ScHf2NbO8 (space group I-4)
functional: DFT (r2SCAN)
mean atomic volume: 11.0 A^3/atom

MgZn4S4Se (space group R3m)
functional: DFT (LDA)
mean atomic volume: 19.9 A^3/atom

HgWO4 (space group I41/a)
functional: DFT (r2SCAN)
mean atomic volume: 13.1 A^3/atom
experiment: HgWO4 (C2/c): volume 13.47 Å³/atom (295 K, diffraction)

Zn3Hg3Se5Te (space group P3m1)
functional: Stillinger-Weber (force field)
mean atomic volume: 26.1 A^3/atom

In2Al2NP3 (space group Pmm2), under uniaxial strain of -3% in the [010] direction
functional: PET-OMAD-S (machine-learned potential)
mean atomic volume: 19.6 A^3/atom

Te4Sb3AsI4 (space group Cm)
functional: HSE06+D3(BJ)
mean atomic volume: 33.2 A^3/atom

dreyerite (BiVO4), biaxial ε∥ = +1.6%, (001) plane
functional: revTPSS
mean atomic volume: 14.8 A^3/atom
experiment: unstrained BiVO4 (I41/amd): volume 14.63 Å³/atom (diffraction)

TiWC (space group P31m)
functional: optPBE-vdW
mean atomic volume: 12.7 A^3/atom

Y2NiGa (space group P4/mmm)
functional: MACE-MPA-0 (machine-learned potential)
mean atomic volume: 21.4 A^3/atom

Au4Ge4Bi3Sb (space group P3m1)
functional: DFT (r2SCAN)
mean atomic volume: 23.1 A^3/atom

Ca2CN2O (space group R-3m)
functional: MS1
mean atomic volume: 14.4 A^3/atom

Sc2InGaN4 (space group Cmmm), biaxial ε∥ = +1.2%, (100) plane
functional: DFT (r2SCAN)
mean atomic volume: 11.5 A^3/atom